{"compound": "HfAl8", "space_group": "I4/mmm", "method": "r²SCAN", "crystal density [g cm⁻³]": 4.392, "mean nearest-neighbour distance [angstrom]": 2.827, "a [angstrom]": 8.627, "cell length c [angstrom]": 4.006, "mean Hf-site bond distance (CN = 12) [angstrom]": 2.883}
{"compound": "CdMg4S3Se2", "space_group": "R3m, #160", "method": "r²SCAN", "crystal density [g cm⁻³]": 4.006, "mean nearest-neighbour distance [angstrom]": 2.654, "a [angstrom]": 3.785, "cell length c [angstrom]": 46.48, "mean Mg-site bond distance (CN = 6) [angstrom]": 2.660}
{"compound": "TiZr3Sb2As2", "space_group": "P-3m1, #164", "system": "P3m1 chemical order, 5% hetero-pairs", "method": "r²SCAN", "crystal density [g cm⁻³]": 6.867, "mean nearest-neighbour distance [angstrom]": 2.717, "a [angstrom]": 3.892, "cell length c [angstrom]": 26.36}
{"compound": "SnIn2Au2", "space_group": "P-3m1, #164", "method": "r²SCAN", "crystal density [g cm⁻³]": 10.32, "mean nearest-neighbour distance [angstrom]": 2.823, "a [angstrom]": 4.551, "cell length c [angstrom]": 6.659, "mean Sn-site bond distance (CN = 6) [angstrom]": 2.982}
{"compound": "full-Heusler TiFe2Ge", "space_group": "Fm-3m", "method": "r²SCAN", "crystal density [g cm⁻³]": 8.162, "mean nearest-neighbour distance [angstrom]": 2.485, "a [angstrom]": 5.738, "mean Ti-site bond distance (CN = 8) [angstrom]": 2.485}
{"compound": "ZrHfPb2O6", "space_group": "P4/mmm, #123", "method": "r²SCAN", "crystal density [g cm⁻³]": 9.128, "mean nearest-neighbour distance [angstrom]": 2.234, "a [angstrom]": 4.140, "cell length c [angstrom]": 8.282, "mean Zr-site bond distance (CN = 6) [angstrom]": 2.076}
{"compound": "In4BNSb4", "space_group": "R3m, #160", "method": "r²SCAN", "crystal density [g cm⁻³]": 5.879, "mean nearest-neighbour distance [angstrom]": 2.483, "a [angstrom]": 4.223, "cell length c [angstrom]": 53.29, "mean radius of the first coordination shell around the antimony site [angstrom]": 2.675}
{"compound": "Ir2SrSiGe", "space_group": "I4mm, #107", "method": "PBEsol", "crystal density [g cm⁻³]": 10.58, "mean nearest-neighbour distance [angstrom]": 2.560, "a [angstrom]": 4.138, "cell length c [angstrom]": 10.50, "mean Ir-site bond distance (CN = 4) [angstrom]": 2.426}
{"compound": "Na2HgMnCl6", "space_group": "R3", "system": "spins alternating (0001) planes", "method": "r²SCAN", "crystal density [g cm⁻³]": 3.577, "mean nearest-neighbour distance [angstrom]": 2.584}
{"compound": "SnGa2Al2O8", "space_group": "C2/m, #12", "method": "r²SCAN", "crystal density [g cm⁻³]": 5.028, "mean nearest-neighbour distance [angstrom]": 1.841, "a [angstrom]": 11.97, "unit-cell parameter b [angstrom]": 3.060, "cell length c [angstrom]": 9.480, "conventional unit-cell parameter β [°]": 123.1}
{"compound": "Sn2CoLi4S7", "space_group": "C2, #5", "method": "HSE06", "crystal density [g cm⁻³]": 3.014, "mean nearest-neighbour distance [angstrom]": 2.367, "a [angstrom]": 12.64, "unit-cell parameter b [angstrom]": 5.579, "cell length c [angstrom]": 8.632, "conventional unit-cell parameter β [°]": 97.02}
{"compound": "Al2Co", "space_group": "Fm-3m, #225", "method": "r²SCAN", "crystal density [g cm⁻³]": 4.252, "mean nearest-neighbour distance [angstrom]": 2.428, "a [angstrom]": 5.608, "mean Co-site bond distance (CN = 8) [angstrom]": 2.428}
{"compound": "Cd3Sn2Se4Te", "space_group": "Imm2, #44", "method": "HSE06", "crystal density [g cm⁻³]": 5.043, "mean nearest-neighbour distance [angstrom]": 2.759, "a [angstrom]": 4.399, "unit-cell parameter b [angstrom]": 4.524, "cell length c [angstrom]": 33.69, "mean Sn-site bond distance (CN = 4) [angstrom]": 2.944}
{"compound": "NiPtCo3Cu5", "space_group": "P4mm, #99", "method": "PBEsol", "crystal density [g cm⁻³]": 10.83, "mean nearest-neighbour distance [angstrom]": 2.494, "a [angstrom]": 2.550, "cell length c [angstrom]": 17.65, "mean radius of the first coordination shell around the copper site [angstrom]": 2.590}
{"compound": "CuNa2SbS4", "space_group": "Amm2, #38", "method": "r²SCAN", "crystal density [g cm⁻³]": 2.971, "mean nearest-neighbour distance [angstrom]": 2.435}
{"compound": "WCoPt6", "space_group": "Fmmm", "method": "PBEsol", "crystal density [g cm⁻³]": 20.18, "mean nearest-neighbour distance [angstrom]": 2.684, "a [angstrom]": 5.465, "unit-cell parameter b [angstrom]": 7.735, "cell length c [angstrom]": 11.01, "mean Pt-site bond distance (CN = 12) [angstrom]": 2.746}
{"compound": "AlNiBa2", "space_group": "R3m, #160", "method": "r²SCAN", "crystal density [g cm⁻³]": 4.036, "mean nearest-neighbour distance [angstrom]": 2.949, "a [angstrom]": 4.348, "cell length c [angstrom]": 27.17, "mean Ni-site bond distance (CN = 3) [angstrom]": 2.510}
{"compound": "CuNd2O4", "space_group": "I4/mmm, #139", "method": "PBEsol", "crystal density [g cm⁻³]": 7.751, "mean nearest-neighbour distance [angstrom]": 2.148, "a [angstrom]": 3.895, "cell length c [angstrom]": 11.75, "mean Nd-site bond distance (CN = 4) [angstrom]": 2.298, "expt.": "density 7.3 g/cm³ (tetragonal), a = 3.949, c = 12.187 Å (293 K, diffraction)"}
{"compound": "Sn5C", "space_group": "Fmmm, #69", "method": "r²SCAN", "crystal density [g cm⁻³]": 5.529, "mean nearest-neighbour distance [angstrom]": 2.499, "a [angstrom]": 4.434, "unit-cell parameter b [angstrom]": 10.73, "cell length c [angstrom]": 30.59, "mean radius of the first coordination shell around the tin site [angstrom]": 2.730}
{"compound": "Ir3Se4", "space_group": "R-3m", "method": "rev-vdW-DF2", "crystal density [g cm⁻³]": 10.55, "mean nearest-neighbour distance [angstrom]": 2.432, "a [angstrom]": 3.688, "cell length c [angstrom]": 35.77, "mean Ir-site bond distance (CN = 6) [angstrom]": 2.575}
{"compound": "Hf4CO", "space_group": "Pmm2", "method": "r²SCAN", "crystal density [g cm⁻³]": 13.02, "mean nearest-neighbour distance [angstrom]": 2.231, "a [angstrom]": 7.570, "unit-cell parameter b [angstrom]": 7.612, "cell length c [angstrom]": 6.569}
{"compound": "Ti3Ga7", "space_group": "C2/m", "method": "PBEsol", "crystal density [g cm⁻³]": 6.908, "mean nearest-neighbour distance [angstrom]": 2.673, "a [angstrom]": 14.50, "unit-cell parameter b [angstrom]": 3.825, "cell length c [angstrom]": 5.548, "conventional unit-cell parameter β [°]": 99.20}
{"compound": "Al3Ni4La2Si", "space_group": "P-4m2, #115", "method": "r²SCAN", "crystal density [g cm⁻³]": 5.995, "mean nearest-neighbour distance [angstrom]": 2.566, "a [angstrom]": 4.212, "cell length c [angstrom]": 9.703, "mean radius of the first coordination shell around the nickel site [angstrom]": 2.419}
{"compound": "Pb2KCs2Cl8", "space_group": "P-1, #2", "method": "r²SCAN", "crystal density [g cm⁻³]": 2.734, "mean nearest-neighbour distance [angstrom]": 2.890, "a [angstrom]": 8.712, "unit-cell parameter b [angstrom]": 9.281, "cell length c [angstrom]": 9.829, "mean Cs-site bond distance (CN = 6) [angstrom]": 3.455}